First-principles data

With rev-vdW-DF2, we obtain for CdMg₂S₂Se in R3m a mean atomic volume of 25.5 A^3/atom.

With HSE06 hybrid DFT, we obtain for Ba₄Cu₃Au in P6̄m2 a mean atomic volume of 38.3 A^3/atom.

In the lab, Si (Fd-3m) shows a volume of 20.02 Å³/atom (diffraction). With rMS-RPBEl, we obtain for hexagonal diamond Si in P6₃/mmc a mean atomic volume of 20.4 A^3/atom.

In experiments on CsGaS2 (C2/c), the volume is 30.83 Å³/atom (diffraction). Calculations on CsGaS₂-mC16 with r2SCAN meta-GGA yield a mean atomic volume of 31.6 A^3/atom.

With DFT-LDA, we obtain for PbZnSSe in P6₃mc a mean atomic volume of 24.1 A^3/atom.

Calculations on NbTiMo2 in F-43m with mBEEF yield a mean atomic volume of 15.9 A^3/atom.

Calculations on CaHf₂Pt₃ in P4/mmm with DFT (PBEsol) yield a mean atomic volume of 19.3 A^3/atom.

Calculations on Ta₂Nb₂VN₅ in P3m1 with MS-PBEl yield a mean atomic volume of 10.4 A^3/atom.

With PET-OMAD-S (machine-learned potential), we obtain for BaAg₂PtSi in I4mm a mean atomic volume of 21.2 A^3/atom.

With MACE-MPA-0 (machine-learned potential), we obtain for Al5P3As2 in C2 a mean atomic volume of 21.7 A^3/atom.

With vdW-DF2, we obtain for HfRuSb in F-43m a mean atomic volume of 22.6 A^3/atom.

With r2SCAN meta-GGA, we obtain for Rb₂AuCl in Cmcm a mean atomic volume of 36.6 A^3/atom.

With MACE-MPA-0+D3(BJ) (machine-learned potential), we obtain for InCl3 in R-3 (at 3 GPa) a mean atomic volume of 23.5 A^3/atom.

With HSE03, we obtain for L12 CrPd₃ in Pm3̄m (remark: doubtful) a mean atomic volume of 15.0 A^3/atom.

With r2SCAN meta-GGA, we obtain for Na₃AuO in Pm3̄m a mean atomic volume of 18.6 A^3/atom.

Calculations on CsBeAs in C2/m with vdW-DF3-opt1 yield a mean atomic volume of 27.9 A^3/atom.

With MS-B86bl, we obtain for Ba₂LaS₃ in P3̄m1 a mean atomic volume of 30.3 A^3/atom.

With r2SCAN meta-GGA, we obtain for MnPt₂Ni₂ in C2/m a mean atomic volume of 13.4 A^3/atom.

Calculations on SiPtO₄ in P2/m with MACE-MPA-0 (machine-learned potential) (remark: doubtful) yield a mean atomic volume of 9.7 A^3/atom.

Calculations on Sr₂PdPtBi₂ in Pc with r2SCAN meta-GGA yield a mean atomic volume of 28.7 A^3/atom.

Calculations on LaPtNiSi in R3m with PET-OMat-S (machine-learned potential) yield a mean atomic volume of 19.1 A^3/atom.

With r2SCAN meta-GGA, we obtain for HfTiVN3 in P3m1 (+0.8% biaxial strain in the (0001) plane) a mean atomic volume of 10.0 A^3/atom.

Calculations on SrPbSn₂O₆ in R3 with MACE-MPA-0 (machine-learned potential) yield a mean atomic volume of 15.7 A^3/atom.

Calculations on ZrRu₂In in Fm3̄m with DFT (PBEsol) yield a mean atomic volume of 16.4 A^3/atom.